DFT results

compound, symmetry, case, theory, remark, result, experimental value
CoNiCu, #156, -, MACE-MPA-0 (machine-learned potential), -, shear modulus (Hill average) 80.06 GPa; Young's modulus (Hill average) 207.9 GPa; elastic constant C11 303.8 GPa; elastic constant C12 122.8 GPa; elastic constant C13 90.79 GPa; elastic constant C33 333.2 GPa, -
ordered Cd₀.₅Hg₀.₅Te, #156, -, Stillinger-Weber (force field), -, volume 34 Å³/atom, -
ordered PbHf₀.₅Ti₀.₅O₃, #99, -, r²SCAN, doubtful, lattice constant c 4.209 Å, -
BiBr₃, #162, "atomically thin sheet, 2 monolayers", PBE+D3(BJ), -, computed smallest direct gap 2.825 eV, -
HfSi₂, #70, "(1 0 0) face, d_slab = 5.0 Å", PBEsol, -, surface energy 2.1 J/m2, -
Th₃Sc, #221, -, PBEsol, doubtful, density of states within about 0.4 eV of the Fermi level 1.530 states/eV per atom; energy of mixing from Th and Sc in the Fm-3m structure 56.05 meV/atom, -
ordered Sn₀.₅Ge₀.₅O₂, #109, "(1 1 0) face, d_slab = 4.6 Å", LDA, doubtful: it includes the strain energy of another functional's geometry, surface energy 1.3 J/m2, -
TaNb₂N₃, #189, -, PBEsol, -, density of states within about 0.4 eV of the Fermi level 0.201 states/eV per atom, -
1T-NiTe₂, -, "(11-20) face, d_slab = 9.6 Å", PBEsol, -, mean distance to the nearest neighbour 2.474 Å; distance between the film's outermost nuclei 7.720 Å; shortest distance between two atoms 2.446 Å, -
Cs2S3, Cmc21, "(100) surface, 11.4 Å film", HSE06@PBE, -, electron affinity 2.3 eV, -
Bi2O2Se, I4/mmm, "(101) surface, 7.4 Å film", revPBE+D3(BJ), -, electron affinity 2.6 eV, -
Mg₃Al₂O₆, #160, "neutral Mg vacancy (site 2 of 3), 44 atoms per supercell", r²SCAN, -, mean outward shift of the defect site's first shell of neighbours 0.211 Å; largest shift of a host atom 0.247 Å, -
ordered In₀.₂₅Ga₀.₂₅Al₀.₅P, #111, "neutral Li interstitial, 32-atom simulation cell, with respect to the elemental phases", MACE-MPA-0+D3(BJ) (machine-learned potential), -, formation energy -0.2 eV, -
BiSbSeTe₂, -, "Cl-for-Se substitution in a sheet, 1 of 4 replaced", PW91, doubtful, net spin moment of the cell 0.012 μB; largest spin moment on one atom 0.002 μB, -
Ta2AsP, Imm2, "(100) surface, 10.1 Å film", PBE, -, density of states within about 0.2 eV of the Fermi level 0.443 states/eV per atom, -
YScSi₂O₇, #5, "neutral Si vacancy, 33 atoms per supercell", LDA, -, mean outward shift of the defect site's first shell of neighbours -0.221 Å; largest shift of a host atom 1.375 Å, -
SiO₂, #82, "(1 1 0) face, d_slab = 6.3 Å", PBE, -, mean distance to the nearest neighbour 1.589 Å; distance between the film's outermost nuclei 5.834 Å; shortest distance between two atoms 1.527 Å, -
Sc₂SnO₅, #63, "(0 0 1) face, d_slab = 5.2 Å", LDA, doubtful: it includes the strain energy of another functional's geometry, surface energy 1.7 J/m2, -
ordered PbS₀.₈Se₀.₂, #12, "(0 1 0) face, d_slab = 4.3 Å", PBE, -, mean distance to the nearest neighbour 2.738 Å; distance between the film's outermost nuclei 2.127 Å; shortest distance between two atoms 2.719 Å, -
Sn₆Ge₃PbSi₂, #5, "(1 0 0) face, d_slab = 13.3 Å", PBE, -, surface energy 0.7 J/m2, -
LaCuOS, #129, "As-for-S substitution, 25% As doping", PBE, -, computed widest gap near the Fermi level 1.466 eV; computed gap between filled and empty levels 0.000 eV, undoped LaCuOS (P4/nmm): band gap 3.1 eV
α-InI₃O₉, -, -, HSE06@PBE, -, computed band gap 4.8 eV, -
ordered W₀.₅Mo₀.₅N, #44, "(1 0 0) face, d_slab = 5.7 Å", r²SCAN, doubtful, density of states within about 0.2 eV of the Fermi level 0.270 states/eV per atom, -
bcc Fe, #229, "(0 0 1) face, d_slab = 9.9 Å", PBE, -, surface energy 2.6 J/m2, Fe (Im-3m): mean surface energy 1.95 J/m² (in ultra high vacuum or helium)